{"compound": "HfI3", "space_group": "P-31m", "system": "neutral Hf vacancy, 24-atom cell", "method": "rev-vdW-DF2", "calculated width of the largest electronic gap close to E_F [eV]": 0.836, "calculated energy gap between occupied and unoccupied states [eV]": 0.836}
{"compound": "elpasolite-type FeLiK2F6", "system": "F_i^{0}, simulation box of 30 atoms", "method": "HISS", "remark": "doubtful", "calculated width of the largest electronic gap close to E_F [eV]": 1.964}
{"compound": "Ba2AuInO4", "space_group": "P4/mmm", "system": "Al substituting for In, 1 in 4", "method": "HSE06 hybrid DFT", "calculated width of the largest electronic gap close to E_F [eV]": 3.080, "calculated energy gap between occupied and unoccupied states [eV]": 3.080}
{"compound": "AlLiK2P2", "space_group": "#72", "method": "DD-r²SCANH", "calculated width of the largest electronic gap close to E_F [eV]": 3.248, "calculated energy gap between occupied and unoccupied states [eV]": 3.248}
{"compound": "copper tungstate", "space_group": "#14", "system": "Nb_W, 1 of 4 replaced", "method": "HSE06 hybrid DFT", "remark": "not the ground state", "calculated width of the largest electronic gap close to E_F [eV]": 0.705, "calculated energy gap between occupied and unoccupied states [eV]": 0.705, "net magnetic moment of the simulation cell (spin only) [μ_B]": 5, "maximum site-projected spin moment [μ_B]": 1.080, "experiment": "undoped CuWO4 (P-1): band gap 2.3 eV"}
{"compound": "H2Ti6O13", "space_group": "#12", "system": "v_Ti^{0} (site 3 of 3), simulation box of 42 atoms", "method": "HSE06 hybrid DFT", "remark": "doubtful: two programs disagree under PBEsol", "calculated width of the largest electronic gap close to E_F [eV]": 2.194, "calculated energy gap between occupied and unoccupied states [eV]": 2.194, "net magnetic moment of the simulation cell (spin only) [μ_B]": 2, "maximum site-projected spin moment [μ_B]": 0.757}
{"compound": "AlLiFr2F6", "space_group": "#164", "system": "Ba_Fr, 1 of 6 replaced", "method": "DFT (PBEsol)", "calculated width of the largest electronic gap close to E_F [eV]": 5.967, "calculated energy gap between occupied and unoccupied states [eV]": 0.000}
{"compound": "AgLaCaSe3", "space_group": "#11", "system": "Te_Se (next to 1 Ag), 1 of 12 replaced", "method": "HSE06 hybrid DFT", "calculated width of the largest electronic gap close to E_F [eV]": 1.692, "calculated energy gap between occupied and unoccupied states [eV]": 1.692}
{"compound": "M-yttrium niobate", "system": "Se_O (3-fold site), 1 of 16 replaced", "method": "DD-RSH-CAM", "calculated width of the largest electronic gap close to E_F [eV]": 4.400, "calculated energy gap between occupied and unoccupied states [eV]": 4.400, "experiment": "undoped YNbO4 (C2/c): band gap 4.1 eV"}
{"compound": "ZnSiPAs", "space_group": "#24", "system": "Ge_As, 1 of 8 replaced", "method": "HSE06 hybrid DFT", "calculated width of the largest electronic gap close to E_F [eV]": 0.941, "calculated energy gap between occupied and unoccupied states [eV]": 0.000, "maximum site-projected spin moment [μ_B]": 0.215}
{"compound": "Sc2MnS4", "space_group": "Fd-3m", "system": "neutral Sc-on-Mn antisite, 28-atom cell", "method": "B1WC", "remark": "not the ground state; doubtful: the moment doesn't fit the electron count, so bands are partly filled on this k-mesh", "calculated width of the largest electronic gap close to E_F [eV]": 1.835, "calculated energy gap between occupied and unoccupied states [eV]": 0.000, "net magnetic moment of the simulation cell (spin only) [μ_B]": 15, "maximum site-projected spin moment [μ_B]": 4.392}
{"compound": "chalcopyrite magnesium germanium phosphide", "method": "mTASK", "calculated width of the largest electronic gap close to E_F [eV]": 2.509, "calculated energy gap between occupied and unoccupied states [eV]": 2.509, "experiment": "MgGeP2 (sphalerite, F-43m): band gap 2.0 eV"}
{"compound": "AlNaCs2F6", "space_group": "#225", "method": "MN12-SX", "calculated width of the largest electronic gap close to E_F [eV]": 9.161, "calculated energy gap between occupied and unoccupied states [eV]": 9.161}
{"compound": "Ge3STe2", "space_group": "#1", "system": "v_Te^{0} (site 2 of 4), simulation box of 48 atoms", "method": "r2SCAN meta-GGA", "calculated width of the largest electronic gap close to E_F [eV]": 0.280, "calculated energy gap between occupied and unoccupied states [eV]": 0.000}
{"compound": "In2Cs2As2O", "space_group": "#12", "system": "Te_As, 1 of 8 replaced", "method": "r2SCAN meta-GGA", "calculated width of the largest electronic gap close to E_F [eV]": 1.044, "calculated energy gap between occupied and unoccupied states [eV]": 0.000}
{"compound": "Zn6S3Se2Te", "space_group": "P3m1", "system": "neutral O interstitial, 36-atom cell", "method": "HSE06 hybrid DFT", "calculated width of the largest electronic gap close to E_F [eV]": 1.524, "calculated energy gap between occupied and unoccupied states [eV]": 1.524}
{"compound": "CrBaSeO6", "space_group": "#5", "system": "Ne_i^{0}, simulation box of 27 atoms", "method": "DFT (PBEsol)", "remark": "doubtful", "calculated width of the largest electronic gap close to E_F [eV]": 0.514}
{"compound": "AlGa3P3As", "space_group": "#25", "method": "M05", "calculated width of the largest electronic gap close to E_F [eV]": 2.949, "calculated energy gap between occupied and unoccupied states [eV]": 2.949}
{"compound": "stannite-type CZTSe", "system": "Mn_Cu, 1 of 8 replaced", "method": "HSE06 hybrid DFT", "remark": "doubtful: the moment doesn't fit the electron count, so bands are partly filled on this k-mesh", "calculated width of the largest electronic gap close to E_F [eV]": 0.400, "calculated energy gap between occupied and unoccupied states [eV]": 0.000, "net magnetic moment of the simulation cell (spin only) [μ_B]": 4.751, "maximum site-projected spin moment [μ_B]": 4.409, "experiment": "undoped Cu2ZnSnSe4 (I-4): band gap 1.0 eV"}
{"compound": "barium carbonate", "space_group": "#40", "method": "MS1", "calculated width of the largest electronic gap close to E_F [eV]": 4.891, "calculated energy gap between occupied and unoccupied states [eV]": 4.891}
{"compound": "LaYTl2S4", "space_group": "P2/m", "system": "As substituting for S (next to 2 La, 3 Tl and 1 Y), 1 in 16", "method": "DFT-LDA", "remark": "doubtful: the moment doesn't fit the electron count, so bands are partly filled on this k-mesh", "calculated width of the largest electronic gap close to E_F [eV]": 1.259, "calculated energy gap between occupied and unoccupied states [eV]": 0.000}
{"compound": "manganese hexafluorotitanate", "space_group": "#148", "method": "DFT (PBEsol)", "calculated width of the largest electronic gap close to E_F [eV]": 1.171, "calculated energy gap between occupied and unoccupied states [eV]": 1.171}
{"compound": "AlCsTe2", "space_group": "#15", "system": "P_Te, 1 of 24 replaced", "method": "DFT (PBEsol)", "calculated width of the largest electronic gap close to E_F [eV]": 1.740, "calculated energy gap between occupied and unoccupied states [eV]": 0.223}
{"compound": "MnLiCs2H6", "space_group": "#147", "system": "H_i^{0}, simulation box of 30 atoms", "method": "r2SCAN meta-GGA", "calculated width of the largest electronic gap close to E_F [eV]": 0.906, "calculated energy gap between occupied and unoccupied states [eV]": 0.906}